Li3In2 (R-3m)
functional: DFT (r2SCAN)
cell volume per atom: 18.9 Å^3/atom
experiment: volume 19.18 Å³/atom (diffraction)

Zr6RhBi2 (P-62m)
functional: DFT (r2SCAN)
G-modulus: 61 GPa
E-modulus: 156 GPa

IrLaPO (P4/nmm, tetragonal)
functional: DFT (r2SCAN)
cell volume per atom: 17.4 Å^3/atom

shandite-type Sn2Ni3S2
functional: r2SCAN+rVV10
ΔHf: -0.42 eV atom⁻¹

MgCu2SiTe4 (I-42m, tetragonal)
functional: hybrid DFT (HSE06)
calculated minimum direct energy gap: 1.62 eV

ZrMoN2 (P63/mmc), temperature: 300
functional: hybrid DFT (HSE06)
Γ_4ph/Γ_total of heat-carrying modes (300 K, BTE, HSE06): 6.1 %
phonon MFP at 50% of cumulative κL at 300 K from the HSE06 Boltzmann transport equation: 48.4 nm

V2SiO4 (Fd-3m, cubic)
functional: r2SCAN+U with independent particles and r2SCAN+U's gap, where absorption reaches 1 per μm
absorption onset (α = 1 μm⁻¹): 2.45 eV

HgBeTe2 (I-42d)
functional: PBEsol, with the gap widened to HSE06's
electronic dielectric constant with a scissor shift to the HSE06 band gap: 9.0
ε_static (Eg widened to the HSE06 value): 14.1

Ge2Te (Cmcm, orthorhombic)
functional: r2SCAN+D4
ΔHf: 0.00 eV atom⁻¹

WTaN (P4/nmm, tetragonal)
functional: r2SCAN+rVV10
net spin moment: 0.00 μB per atom

Ga3Ti5O (P63/mcm, hexagonal), gap: HSE06, wavelength: 248, period: 100, width: 30, height: 150
functional: PBEsol, with independent particles
film refractive index at 248 nm: 2.15
k (film, λ = 248 nm): 1.87

Ni4UP2 (P42/mnm, tetragonal)
functional: DFT (r2SCAN)
maximum on-site magnetic moment: 1.80 Bohr magnetons
net magnetization: 0.00 T
Fermi-level spin polarization magnitude: 0.00 %
ferromagnetic stabilization energy relative to the lowest competing magnetic order: -30 meV per magnetic atom